Calculated properties

At the LDA (VWN) level, SnCu3 (space group P63/mmc, hexagonal) ((11-20) in-plane biaxial strain of +3%, no out-of-plane cell relaxation) shows a density of states N(E) averaged over approximately EF ± 0.2 eV of 0.295 states/eV per atom.

According to DFT-HSE06, Sb3AlN3P (space group P3m1, trigonal) has a formation energy from the elements of 0.26 eV per atom.

According to vdW-DF3-opt1, La3CaMg2 (space group P4/mmm) (remark: doubtful: it includes the strain energy of another functional's geometry) has a formation energy from the elements of -0.03 eV per atom.

According to DFT-HSE06, GaIn3P3As (space group Pm, monoclinic) (ε_biax = -0.75% in the (001) plane) has a theoretical band gap Eg of 1.22 eV.

According to PET-OMAD-S (machine-learned potential), Ca2PI (space group R-3m, rhombohedral) has a stiffness matrix element C44 of 19.05 GPa, an isotropic Poisson ratio (VRH) of 0.240, a polycrystalline longitudinal sound velocity of 4.232 km/s, an isotropic aggregate VS of 2.475 km/s and an elastic Debye temperature θD of 267.4 K.

According to MACE-MPA-0 (machine-learned potential), SnCdCu2STe3 (space group Cm, monoclinic) (1 GPa) has an average volume per atom of 28.0 A^3/atom.

According to DFT-PBEsol, ordered Sn0.125Si0.875C (space group P-4m2, tetragonal) has an average volume per atom of 10.9 A^3/atom.

According to HSE12, delafossite AlAgO2 (space group R-3m, rhombohedral) has a theoretical direct gap Eg,dir of 4.584 eV.

According to HISS, AlCuRuPt (space group P42/mmc, tetragonal) (remark: doubtful) has an average volume per atom of 13.3 A^3/atom.

According to DFT-r2SCAN, ZnLu2C (space group P63/mmc, hexagonal) has an average volume per atom of 19.2 A^3/atom.

According to DFT-PBEsol, AuCsTe (space group Cmcm, orthorhombic) has an average volume per atom of 41.3 A^3/atom. Experiment gives AuCsTe (Pmma) a volume of 39.55 Å³/atom (diffraction).

At the BEEF-vdW level, CuZn2Pd5 (space group I4/mmm, tetragonal) (remark: doubtful) shows a density of states N(E) averaged over approximately EF ± 0.2 eV of 0.338 states/eV per atom.

According to r2SCAN+rVV10, PbSnGe2Te6 (space group P312, trigonal) ((0001) in-plane biaxial strain of +1%, no out-of-plane cell relaxation) has a theoretical band gap Eg of 0.00 eV.

According to DFT-HSE06, gamma-TeO2 (-2.4% [100] uniaxial strain) has a theoretical band gap Eg of 4.23 eV. Measurements on TeO2 (P41212) find an optical gap of 3.69 eV (from a Tauc plot for an indirect gap, at room temperature, by diffuse reflectance, on a powder).

According to DFT-r2SCAN, Sn2SrTe3 (space group P-3m1, trigonal) has an average volume per atom of 34.5 A^3/atom.

At the HSE12 level, Ir3Sc (space group Pm-3m, cubic) (fixed VIr3 cell) shows a density of states N(E) averaged over approximately EF ± 0.2 eV of 0.531 states/eV per atom and a mean carrier speed at the Fermi energy of 6.992 10⁵ m/s.